Calculated properties

trigonal In4AlGaN3P3 [P3m1, trigonal] by PET-OMat-S (machine-learned potential) → enthalpy of formation -0.11 eV per atom
trigonal Pt3SSe5 [P3m1, trigonal], -0.5% [11-20] uniaxial strain by PBE+D3(BJ) → density of states within about 0.2 eV of the Fermi energy 0.213 states/eV per atom, strain energy 0.221 meV per atom, σ_uniaxial (tensile > 0) -0.691 GPa
willemite-II silicon nitride by GFN1-xTB (tight binding) → V/N 10.4 Å^3/atom [experiment: Si3N4 (P63/m): volume = 10.39 Å³/atom (200 K, diffraction)]
cubic nickel monosilicide [Fm-3m, cubic] by DFT (PBEsol) → V/N 12.8 Å^3/atom [experiment: NiSi (Pnma): volume = 12.09 Å³/atom (diffraction)]
monoclinic Hf3Si3N8 [Pm, monoclinic], at the lattice parameters of Ge3Si3N8 by GLLB-SC → directionally averaged hole effective mass (harmonic mean) 0.872 mₑ
hexagonal Li3P [P63/mmc], -0.5% biaxial strain in the (11-20) plane by DFT (PBE) → V/N 14.7 Å^3/atom [experiment: unstrained Li3P (P63/mmc): volume = 14.63 Å³/atom (167 K, diffraction)]
HgBe7Te8 [Pm] by r2SCAN+D4 → electron band mass 0.27 mₑ
cubic Cs2PbF6 [Fm-3m, cubic] by HSE06@PBE → calculated minimum direct energy gap 5.571 eV
Ru2NiAl3 [Cmmm], +0.75% biaxial strain in the (001) plane by DFT (LDA) (remark: doubtful: the average over energy may be far from the value at the Fermi level itself, and can even change the other way) → density of states within about 0.2 eV of the Fermi energy 0.270 states/eV per atom
CdSnO2 [P4mm] by vdW-DF-cx → lowest optical phonon frequency at Γ (imaginary shown as negative) 112.9 cm^-1
monoclinic GeSi2O6 [C2, monoclinic], -1% [100] uniaxial strain by DFT (PBEsol) (remark: doubtful) → directionally averaged hole effective mass (harmonic mean) 3.550 mₑ
Hg2SSe [P-4m2], +1% uniaxial strain along [001] by PET-MAD-S 1.6 (machine-learned potential) (remark: without LO-TO splitting) → maximum zone-center phonon frequency (no LO-TO splitting) 218 cm^-1
trigonal In2ScAlAs4 [P3m1, trigonal] by DFT (PBEsol) → D_calc 4.662 g/cm3, average nearest-neighbour interatomic distance 2.562 angstrom, unit-cell parameter a 4.224 angstrom, cell length c 13.86 angstrom, average nearest-neighbor distance at the 4-coordinate Sc site 2.607 angstrom
monoclinic GeSn3S5Se3 [Pm, monoclinic], (001) plane strained biaxially by +0.8% by PBE+D3(BJ) → d_max from S to its first coordination shell 2.619 angstrom, ε⊥ (normal to the (001) plane) -0.806 %
t-tellurium, (0001) plane strained biaxially by +2.4% by PBE+D3(BJ) → calculated minimum direct energy gap 0.175 eV [experiment: unstrained Te (P3121): band gap = 0.33 eV (298 K)]
ReMoTe4, 2D form by optB88-vdW → density of states within about 0.2 eV of the Fermi energy 0.355 states/eV per atom